Calculations on AuBiCs2 (No. 63) with r2SCAN+rVV10 yield a volume of 42.4 Å³/atom.
Experimentally, Cs2AgNbSe4 (Fddd) has a volume of 34.89 Å³/atom (diffraction). With r2SCAN+rVV10, we obtain for Cs2AgNbSe4 (Fddd) a volume of 34.5 Å³/atom.
As measured, BiF5 (I4/m) has a volume of 15.26 Å³/atom (diffraction). Calculations on bismuth pentafluoride (No. 15) with r2SCAN+D4 yield a volume of 14.2 Å³/atom.
Calculations on Gd2P4Y3 (No. 12) with DFT-PBE yield a volume of 25.1 Å³/atom.
With DFT-r2SCAN, we obtain for AgH2K (No. 140) a volume of 17.1 Å³/atom.
Calculations on YPt2Sn (P63/mmc) with r2SCAN+rVV10 yield a volume of 19.9 Å³/atom.
Calculations on AgPd3S4 (No. 223) with DFT-r2SCAN yield a volume of 17.9 Å³/atom.
Calculations on Br6CoK2Li (No. 225) with r2SCAN+rVV10 yield a volume of 26.3 Å³/atom.
Calculations on Eu2MoO4S2 (No. 121) with DFT-r2SCAN yield a volume of 19.8 Å³/atom.
Calculations on AgCrCsO4 (No. 1) with DFT-r2SCAN yield a volume of 19.6 Å³/atom.
When NaZnSb (P4/nmm) is measured, the volume is 24.61 Å³/atom (diffraction). Calculations on sodium zinc antimonide (No. 187) with DFT-HSE06 yield a volume of 28.0 Å³/atom.
Calculations on rutile platinum dioxide with r2SCAN+rVV10 yield a volume of 10.8 Å³/atom.
Experiment gives VO2 (P21/c) a volume of 9.84 Å³/atom (diffraction). Calculations on VO2 (Fd-3m) with DFT-PBE yield a volume of 22.9 Å³/atom.
Calculations on BaF3K (No. 161) with DFT-r2SCAN yield a volume of 21.8 Å³/atom.
Calculations on Ir7Lu4Si6 (No. 229) with DFT-r2SCAN yield a volume of 16.0 Å³/atom.
As measured, KTe (P-62m) has a volume of 43.66 Å³/atom (diffraction). Calculations on alpha-dipotassium ditelluride with r2SCAN+rVV10 yield a volume of 41.9 Å³/atom.
Calculations on CCaLi2 (No. 225) with r2SCAN+rVV10 yield a volume of 11.9 Å³/atom.
With r2SCAN+rVV10, we obtain for CdInNa2Rh (No. 160) a volume of 20.2 Å³/atom.
Calculations on Li2MnOS (No. 74) with DFT-r2SCAN yield a volume of 12.3 Å³/atom.
Calculations on CrKO4P (No. 43) with r2SCAN+U+rVV10 yield a volume of 12.4 Å³/atom.
With DFT-r2SCAN, we obtain for Cl5PdRb2Tl (No. 65) a volume of 30.6 Å³/atom.
Experiment gives RbAu (Pm-3m) a volume of 34.64 Å³/atom (diffraction). Calculations on RbAu (Pm-3m) with DFT-PBEsol yield a volume of 32.6 Å³/atom.
Calculations on Cs2PdIrO4 (C2/m) with DFT-r2SCAN yield a volume of 22.9 Å³/atom.
With r2SCAN+D4, we obtain for BrN3S4 (No. 11) a volume of 23.0 Å³/atom.